[DFT-PBEsol] AlLi [P-6m2]: calculated band gap = 0.0 eV; vs measured: AlLi (NaTl type, Fd-3m): band gap = 0 eV (metallic, no gap)
[DFT-r2SCAN] iron chromium selenide FeCr2Se4 [Fd-3m], at the lattice parameters of FeCr2S4: calculated band gap = 0.0 eV
[PBE0] PbCsCl2Br [P4/mmm], (100) biaxial strain, ε_∥ = +2.4%, ε_⊥ = 0: calculated band gap = 3.5 eV; vs measured: unstrained PbCsCl2Br (alloy, Pnma): band gap = 2.88 eV
[DFT-PBEsol] TiTe2 [Pa-3], on the lattice of HfTe2: calculated band gap = 0.0 eV; vs measured: unstrained TiTe2 (P-3m1): band gap = 0 eV (metallic, no gap)
[HSE06@PBE] Sr2SiCO6 [R32], +3% biaxial strain in the (0001) plane: calculated band gap = 5.0 eV
[DFT-PBEsol] MoV2TaCN3 [P3m1], (0001) in-plane biaxial strain of -1.2%: calculated band gap = 0.0 eV
[DFT (LDA)] indium tin telluride InSnTe2 [P4/mmm]: calculated band gap = 0.0 eV
[r2SCAN+rVV10] tin lead telluride SnPbTe2 [Pmn21]: calculated band gap = 0.6 eV